When CaSnS$_2$ (space group Imma, #74) is calculated with r²SCAN, the calculated bandgap is 0.15 eV.
When HfReSe$_3$Te (space group Pm, #6) is calculated with HSE03, the calculated bandgap is 0.00 eV.
When Na2RuBr6 (space group R-3) (on the lattice of Ag2RuBr6) is calculated with rev-vdW-DF2, the calculated bandgap is 0.00 eV.
We ran HSE on Co4InSn2Sb (space group I4/mmm) (on the lattice of Ag4InSn2Sb) and found that its calculated bandgap is 0.00 eV.
We ran r²SCAN on CuGe (space group P2$_1$3, #198) and found that its calculated bandgap is 0.00 eV.
We ran LAK on WMoGeSi3 (space group P4mm) (+2.25% biaxial strain in the (001) plane) and found that its calculated bandgap is 0.00 eV.
We ran GGA-PBEsol on Sr$_2$Au$_4$AgSn$_3$ (space group P$\bar{4}$m2, #115) (ε$_{biax}$ = +1% in the (001) plane) and found that its calculated bandgap is 0.00 eV.
When Hf$_3$Sc$_3$Rh$_4$In$_6$ (space group Amm2, #38) is calculated with GAM, the calculated bandgap is 0.00 eV.
When Li$_2$CaNb$_2$O$_7$ (space group I4/mmm, #139) is calculated with WC, the calculated bandgap is 1.39 eV.
We ran HSE on Ba$_2$Sr$_2$Se$_3$Te (space group Pmmm, #47) and found that its calculated bandgap is 2.62 eV.
When Ga$_4$BPAs$_4$ (space group Imm2, #44) (ε$_{biax}$ = -1% in the (100) plane) is calculated with PBE0, the calculated bandgap is 1.64 eV.
We ran PBEsol+D3(BJ)+SOC on MgZnSSe (space group R3m, #160) and found that its calculated bandgap is 1.75 eV.
We ran HSE on Al$_3$Mo$_2$Cu (space group P4/mmm, #123) (ε$_{biax}$ = +1% in the (001) plane) and found that its calculated bandgap is 0.00 eV.
In the lab, unstrained In6S7 (P21/m) shows a band gap of 0.64 eV (single crystal, electrical conductivity and Hall coefficient against temperature). When In6S7 (space group P21/m) (+1.5% biaxial strain in the (001) plane) is calculated with BEEF-vdW, the calculated bandgap is 0.49 eV.
We ran DFT-LDA on ThFe$_2$Si$_2$ (space group I4/mmm, #139) (-2.4% [100] uniaxial strain) and found that its calculated bandgap is 0.00 eV.
As measured, unstrained LaC2 (phase not stated) has a band gap of 0 eV (a metal, no gap). When LaC$_2$ (space group Fm$\bar{3}$m, #225) (fixed LaN$_2$ cell) is calculated with HSEsol, the calculated bandgap is 0.00 eV.
We ran r²SCAN on FePt2Ni4 (space group C2/m) and found that its calculated bandgap is 0.00 eV.
Experiment gives Sb2S2Se (alloy, Pnma) a band gap of 1.42 eV (film, optical transmission). We ran r²SCAN+D4 on Sb$_2$S$_2$Se (space group R$\bar{3}$m, #166) and found that its calculated bandgap is 0.69 eV.
When TiAg$_6$Al$_5$ (space group Cmmm, #65) (ε$_{biax}$ = +1.5% in the (001) plane) is calculated with GGA-PBEsol, the calculated bandgap is 0.00 eV.
We ran DSH on C8H7BrO2 (space group P-1) (at 8 GPa) and found that its calculated bandgap is 3.87 eV.
We ran GW (G0W0@r²SCAN) on Mg$_2$SnSiN$_4$ (space group I$\bar{4}$, #82) ((001)-plane biaxial strain: -4.5%, cell clamped out of plane) and found that its calculated bandgap is 4.38 eV.
We ran r²SCAN on a free-standing 2D crystal of ThNI and found that its calculated bandgap is 3.16 eV.
We ran HSE on SnHfWS6 (space group P3m1) and found that its calculated bandgap is 0.00 eV.
When K$_2$VFCl$_4$ (space group P4/mmm, #123) is calculated with HSE, the calculated bandgap is 0.00 eV.
We ran r²SCAN on SrMg2O3 (space group Immm) and found that its calculated bandgap is 4.09 eV.
When Hf$_2$Sn$_3$Se$_{10}$ (space group C2/m, #12) (ε$_{biax}$ = -1.5% in the (001) plane) is calculated with rev-vdW-DF2, the calculated bandgap is 0.00 eV.
When Sr3Ag2Zn2Sb4 (space group P-3m1) (+4.5% shear strain between [1-100] and [0001]) is calculated with GGA-PBEsol, the calculated bandgap is 0.00 eV.
When Ru$_2$PtCu$_4$Al$_3$ (space group P3m1, #156) is calculated with r²SCAN, the calculated bandgap is 0.00 eV.
When RbAuF4 (space group P4/mmm) (on the lattice of CsAuF4) is calculated with HSE03, the calculated bandgap is 0.00 eV.
We ran GGA-PBEsol on Mg4Bi2N (space group I4/mmm) and found that its calculated bandgap is 0.00 eV.
We ran r²SCAN on Ag$_2$B (space group Immm, #71) (under 4 GPa pressure) and found that its calculated bandgap is 0.00 eV.
When LiScSn$_2$O$_6$ (space group R3, #146) is calculated with N12-SX, the calculated bandgap is 4.52 eV.